{"formula": "Nb2O5", "sg": "#55", "case": "(010)-plane biaxial strain: +0.75%", "xc": "HSE06@PBE", "computed smallest direct gap [eV]": 4.366, "lab value": "unstrained Nb2O5 (orthorhombic, Pbam): band gap 3.5 eV"}
{"formula": "NaHF2", "sg": "#166", "xc": "PBEsol", "lowest optical phonon at the zone centre (negative if imaginary) [cm⁻¹]": 152.5, "mean electronic relative permittivity": 1.726}
{"formula": "SnCoCu2Se4", "sg": "#5", "case": "(001)-plane biaxial strain: +3%", "xc": "PBE", "volume [Å³ per atom]": 24, "lab value": "unstrained SnCoCu2Se4 (I-42m): volume 22.72 Å³/atom (diffraction)"}
{"formula": "Ge2Bi2Te5", "sg": "#160", "case": "(0001)-plane biaxial strain: +0.75%", "xc": "rev-vdW-DF2", "strain normal to the (0001) plane [%]": -0.571}
{"formula": "Ga2AsSb", "sg": "P3m1", "xc": "MACE-MPA-0 (machine-learned potential)", "formation energy [eV per atom]": -0.2}
{"formula": "TiZrSr2O6", "sg": "#99", "case": "6 GPa", "xc": "PBEsol", "remark": "doubtful", "hole mass (harmonic mean over directions) [m_e]": 1.260}
{"formula": "Pb2SSe", "sg": "#123", "xc": "rev-vdW-DF2", "computed smallest direct gap [eV]": 0.258, "lab value": "PbS0.5Se0.5 (alloy, Fm-3m): band gap 0.33 eV (300 K)"}
{"formula": "cubic perovskite NbBaO3", "xc": "PBE", "density of states within about 0.2 eV of the Fermi level [states/eV per atom]": 0.258, "shear modulus (Hill average) [GPa]": 89.03, "Young's modulus (Hill average) [GPa]": 227.3, "elastic constant C11 [GPa]": 312.8, "elastic constant C12 [GPa]": 97.87, "elastic constant C44 [GPa]": 78.50}
{"formula": "InPt2P", "sg": "#31", "case": "uniaxially strained by -2% along [001]", "xc": "PBEsol", "lattice constant a [Å]": 3.544, "lattice constant b [Å]": 6.475, "lattice constant c [Å]": 5.844, "density [g/cm³]": 13.27, "mean distance to the nearest neighbour [Å]": 2.450, "shortest distance from P to its first shell of neighbours [Å]": 2.363}
{"formula": "tetragonal TiPbO3", "case": "uniaxially strained by -1.2% along [100]", "xc": "HSEsol", "computed smallest direct gap [eV]": 3.714}
{"formula": "CoMnLa", "sg": "#74", "case": "(001)-plane biaxial strain: -3%", "xc": "PBE", "computed band gap [eV]": 0.0}
{"formula": "Ni2CoFe2", "sg": "#107", "xc": "PBEsol", "formation energy [eV per atom]": 0.0}
{"formula": "CaCl2", "sg": "Fm-3m", "case": "+3% biaxial strain in the (001) plane, other dimensions held", "xc": "AM05", "static dielectric constant": 15, "lab value": "unstrained CaCl2 (deformed rutile, Pnnm): static permittivity 10.5"}
{"formula": "hexagonal BN", "case": "(0001)-plane biaxial strain: -1%", "xc": "rev-vdW-DF2", "volume [Å³ per atom]": 9, "lab value": "unstrained BN (P63/mmc): volume 9.04 Å³/atom (diffraction)"}
{"formula": "MoW3Te8", "sg": "#187", "case": "uniaxially strained by -2.4% along [11-20]", "xc": "rev-vdW-DF2", "volume [Å³ per atom]": 25}
{"formula": "KBSi2O6", "sg": "P212121", "case": "+3% uniaxial strain along [001]", "xc": "HSE06@PBE", "computed smallest direct gap [eV]": 7.323}